Simulation summary

Al1 Na1 S2 (R3m) / PET-MAD-S 1.6 (machine-learned potential) (remark: without LO-TO splitting) / top optical phonon: 456 cm⁻¹
As2 Bi1 La3 (P-3m1), keeping the Y3As2Bi lattice / DFT-r2SCAN (remark: without LO-TO splitting) / top optical phonon: 212 cm⁻¹
O2 Te1 (C2) / DFT-PBEsol (remark: without LO-TO splitting) / top optical phonon: 716 cm⁻¹ [measured: O2 Te1 (P41212): highest zone-centre phonon 786 cm⁻¹ (at 85 K, by Raman scattering, on a single crystal)]
Ge2SSe3 (Cm), -3.6% biaxial strain in the (001) plane / SevenNet-l3i5+D3(BJ) (machine-learned potential) (remark: without LO-TO splitting) / top optical phonon: 402 cm⁻¹
α-Ge3N4, +1.2% (11-20) biaxial strain / DFT-r2SCAN (remark: without LO-TO splitting) / top optical phonon: 883 cm⁻¹ [measured: unstrained Ge3N4 (Fd-3m): highest zone-centre phonon 856 cm⁻¹ (powder, Raman spectroscopy)]
Ag2 Ba1 S1 Si1 Te3 (Cm) / DFT-PBEsol (remark: without LO-TO splitting) / top optical phonon: 493 cm⁻¹
Au2 Cu1 In1 Pd1 (P3m1) / DFT-r2SCAN (remark: doubtful: this method may have relaxed the cell to another structure than the given one; without LO-TO splitting) / top optical phonon: 193 cm⁻¹
As1 Ni6 Si1 (P4/mmm) / PET-OMat-S (machine-learned potential) (remark: without LO-TO splitting) / top optical phonon: 310 cm⁻¹
In1 O4 V1 (I41/a) / DFT-PBEsol (remark: without LO-TO splitting) / top optical phonon: 814 cm⁻¹ [measured: In1 O4 V1 (Cmcm): highest zone-centre phonon 918 cm⁻¹ (Raman)]
AsS2 (C2/m) / DFT (LDA) (remark: without LO-TO splitting) / top optical phonon: 471 cm⁻¹
Cd1 Sc3 Zn2 (P4/mmm) / DFT-PBEsol (remark: without LO-TO splitting) / top optical phonon: 216 cm⁻¹
Ca4 Zn1 (I4/m), keeping the Sr4Zn lattice / PET-OMAD-S (machine-learned potential) (remark: without LO-TO splitting) / top optical phonon: 118 cm⁻¹
F1 Rb3 Te1 (Pm-3m), under biaxial strain of +3% in the (001) plane, other dimensions fixed / DFT-PBEsol (remark: without LO-TO splitting) / top optical phonon: 188 cm⁻¹
Co3 Cu1 Ta2 (R-3m) / HSE12 (remark: without LO-TO splitting) / top optical phonon: 429 cm⁻¹
ordered In0.375Ga0.625P0.25As0.75 (R3m), P = 1 GPa / DFT-PBEsol (remark: without LO-TO splitting) / top optical phonon: 354 cm⁻¹
WC-type TaC / DFT (LDA) (remark: without LO-TO splitting) / top optical phonon: 529 cm⁻¹
Hg5 Mg1 Se4 Te2 (P3m1) / DFT-PBEsol (remark: without LO-TO splitting) / top optical phonon: 250 cm⁻¹
delafossite AgAlO2 (R-3m) / DFT-r2SCAN (remark: without LO-TO splitting) / top optical phonon: 712 cm⁻¹ [measured: highest zone-centre phonon 711 cm⁻¹ (3-layer polytype, powder, Raman)]
In5 N1 P4 (I-4) / DFT-PBEsol (remark: without LO-TO splitting) / top optical phonon: 479 cm⁻¹
S3 Sc1 Y1 (R3c) / PET-OMat-S (machine-learned potential) (remark: without LO-TO splitting) / top optical phonon: 330 cm⁻¹
La6InSn3 (Pmm2) / DFT-r2SCAN (remark: doubtful: it relaxed to a cell whose proportions differ from the given one's by over 8%; without LO-TO splitting) / top optical phonon: 153 cm⁻¹
ordered Sn0.75Si0.25O2 (P-4m2), P = 2.5 GPa / rigid-ion Morse (force field) (remark: without LO-TO splitting) / top optical phonon: 860 cm⁻¹
S5 Se1 Sr6 (C2/m) / DFT-PBEsol (remark: without LO-TO splitting) / top optical phonon: 237 cm⁻¹
CuBS2 (I-42d) / DFT-PBEsol (remark: without LO-TO splitting) / top optical phonon: 658 cm⁻¹